DFT results

HgNiO<sub>2</sub> [R-3m, no. 166], temperature: 300 by r²SCAN+U → relative weight of four-phonon processes in the scattering of heat-conducting phonons at 300 K (r2SCAN+U Boltzmann transport) 8.8 %, mean free path at which the normalized cumulative κ<sub>ph</sub> reaches 0.5 at 300 K in r²SCAN+U BTE calculations 61.9 nm
Sn<sub>2</sub>SiS<sub>4</sub> [P2<sub>1</sub>/c, no. 14] by r²SCAN+rVV10 → calculated band gap 2.09 eV [observed: band gap 2.0 eV (monoclinic)]
HfSn(BO<sub>3</sub>)<sub>2</sub> [P-1, no. 2], temperature: 300 by DFT (r2SCAN) → phonon thermal conductivity along the c axis at 300 K from r2SCAN Boltzmann transport calculations 1.43 W/(m K)
ScAsS<sub>3</sub> [Pnma, no. 62] by r²SCAN+rVV10 → total magnetic moment per atom 0.00 μ_B/atom
Y<sub>2</sub>ZnGaGeAsO<sub>2</sub> [R3m, no. 160] by TASK → calculated TASK lowest direct band gap minus fundamental band gap 0.39 eV
Ti<sub>9</sub>Ge<sub>4</sub>Si<sub>3</sub> [I-42m, no. 121] by DFT (PBEsol) → bulk modulus B<sub>0</sub> 146 GPa
calcium molybdenum oxide [I4<sub>1</sub>/amd, no. 141] by hybrid DFT (HSE06) → V/N 15.0 Å3/atom [observed: CaMoO4 (I41/a): volume 12.99 Å³/atom (298 K, diffraction)]
KGe<sub>2</sub>VO<sub>6</sub> [Cmc2<sub>1</sub>, no. 36], temperature: 300 by Boltzmann equation in PET-OMat, on a structure that the potential relaxed and DFT didn't → Tr(κ<sub>L</sub>)/3 at 300 K (BTE, ML interatomic potential) 4.90 W/(m K), maximum directional lattice thermal conductivity κ<sub>lat</sub> at T = 300 K (BTE with MLIP force constants) 7.55 W/(m K), min. principal κ<sub>L</sub> (300 K, BTE, MLIP) 0.57 W/(m K), κ<sub>L</sub> anisotropy (max/min) at 300 K from the phonon BTE with an ML potential 13.21, direction-averaged LTC in the isotopically pure limit at 300 K (MLP-based phonon BTE) 4.96 W/(m K), average phonon linewidth-to-frequency ratio at 300 K from the Boltzmann transport equation with a machine-learned interatomic potential 2.63 %